DFT results

## ScInN₂ (space group P4/mmm)
PET-MAD-S 1.6 (machine-learned potential) results
elastic Debye temperature: 632.7 K

## Ga₂TeSe (space group R3m)
DFT-LDA results
remark: doubtful: it includes the strain energy of another functional's geometry
energy of formation: -0.4 eV/atom

## ZrSiTe (space group P4/nmm), (100) face, 5.5 Å film
DFT (PBEsol) results
work function: 4.5 eV

## HfSnO₄ (space group P3̄m1)
PBE+D3(BJ) results
calculated widest gap near the Fermi level: 2.236 eV
calculated gap between filled and empty levels: 2.236 eV

## lonsdaleite Ge, Sb on a lattice site, under +1.5% of biaxial strain in the (0001) plane, 25% Sb
DFT (PBE) results
calculated gap between filled and empty levels: 0.000 eV

## antifluorite Li₂Se
DFT-LDA results
volume: 17 Å³/atom
measured: volume 18.05 Å³/atom (diffraction)

## CdHgZn₂S₄ (space group Cm), neutral antisite Hg on the Cd sublattice, under +1% of biaxial strain in the (10-10) plane, 32-atom cell
HSE06@PBE results
calculated widest gap near the Fermi level: 1.646 eV
calculated gap between filled and empty levels: 1.646 eV

## α-SnO
DFT-LDA results
density of states within about 0.2 eV of the Fermi level: 0.037 states/eV per atom

## SrAgAs (space group P63/mmc), (11-20) surface, 4.4 Å film
DFT-LDA results
ionization energy: 4.1 eV

## Cu₂Ag₄GaSn (space group Amm2)
optB86b-vdW results
density of states within about 0.4 eV of the Fermi level: 0.301 states/eV per atom

## ZnTiSb₂ (space group R3m), free-standing 2D crystal, 1 layer
DFT-LDA results
remark: doubtful
ionization energy: 4.7 eV

## D024 TiPd₃ (space group P6₃/mmc), (0001) face, 11.3 Å film
DFT-LDA results
remark: doubtful
density of states within about 0.2 eV of the Fermi level: 0.300 states/eV per atom

## Ni2GeSi (space group P21/m)
PET-OMat-S (machine-learned potential) results
shear modulus (Hill average): 55.49 GPa
Young's modulus (Hill average): 147.7 GPa
Poisson's ratio (Hill average): 0.331
longitudinal speed of sound in a polycrystal: 5.594 km/s
transverse speed of sound in a polycrystal: 2.811 km/s
elastic Debye temperature: 400.2 K

## Ge7Si (space group C2/m)
DFT (PBEsol) results
volume: 22 Å³/atom

## Y₂OTe₂ (space group P6̄m2), (112̄0) face, 4.0 Å film
r2SCAN meta-GGA results
ionization energy: 4.4 eV

## In₃PAs₂ (space group I4̄m2), neutral As self-interstitial, under -1.5% of biaxial strain in the (001) plane, 30-atom cell
DFT (PBEsol) results
largest shift of a host atom: 1.120 Å

## CoPtNiAl₃ (space group C2/m), (110) face, 4.9 Å film
MACE-MPA-0 (machine-learned potential) results
surface energy: 1.6 J/m2

## SnGeO₄ (space group Cmmm), (100) face, 12.9 Å film
SCAN results
electron affinity: 7.2 eV

## Ge₂BiSb₃Te₈ (space group Pm), free-standing 2D crystal, 2 layers
rSCAN results
remark: doubtful: the gap is so narrow that the bands may be crossed or inverted
calculated smallest direct gap: 0.072 eV

## AlGaCl₆ (space group C2)
DFT-LDA results
volume: 21 Å³/atom

## CoAgCu₂ (space group P3m1), Fe dopant on a Co site, 25% Fe
r²SCAN+rVV10 results
density of states within about 0.4 eV of the Fermi level: 0.467 states/eV per atom
spin polarisation near the Fermi level: -44.16 %
net spin moment of the cell: 8.967 μB
largest spin moment on one atom: 3.177 μB

## Zr₂PbSiO₈ (space group I4̄m2)
DFT (PBEsol) results
energy of formation: -2.6 eV/atom

## Cu2AlGaO4 (space group P-3m1), neutral Cu-on-Ga antisite, 32-atom cell, from the pure elements
MACE-MPA-0+D3(BJ) (machine-learned potential) results
defect formation energy: 3.7 eV

## CoNiSi₄ (space group R3̄m), (112̄0) face, 7.5 Å film
PET-OMat-S (machine-learned potential) results
surface energy: 1.5 J/m2

## InGa2Se3 (space group P3m1), neutral In vacancy (site 2 of 2), 36-atom cell, from the pure elements
PET-OMat-S (machine-learned potential) results
remark: doubtful: it includes the strain energy of another functional's geometry
defect formation energy: 1.7 eV

## Sc₆GaTe₂ (space group P6̄2m), neutral antisite Te on the Sc sublattice (12-fold site), 27-atom cell, from the pure elements
PET-OMat-S (machine-learned potential) results
defect formation energy: 0.2 eV

## Mo₃WS₄Se₄, free-standing 2D crystal
revPBE results
remark: doubtful
ionization energy: 5.8 eV

## TeSe2 (space group C2)
PBE+D3(BJ) results
remark: doubtful: it relaxed to a cell whose proportions differ from the given one's by over 8%
energy of mixing from Se and Te in the P3121 structure: -23.47 meV/atom

## CoNi (space group P6̄m2), (112̄0) face, 4.9 Å film
r2SCAN meta-GGA results
density of states within about 0.2 eV of the Fermi level: 0.990 states/eV per atom
spin polarisation near the Fermi level: -77.26 %
largest spin moment on one atom: 2.093 μB

## CuAu-I ordered InGaAs2 (space group P-4m2), neutral Ga vacancy, 32-atom cell
DFT (PBEsol) results
mean outward shift of the defect site's first shell of neighbours: -0.303 Å
largest shift of a host atom: 0.315 Å

## In3AlP4 (space group Amm2)
SCAN results
mean electron mass: 0.12 m_e

## Mo2STe3 (space group P3m1), neutral S vacancy, 24-atom cell
DFT-LDA results
remark: doubtful
net spin moment of the cell: 0.001 μB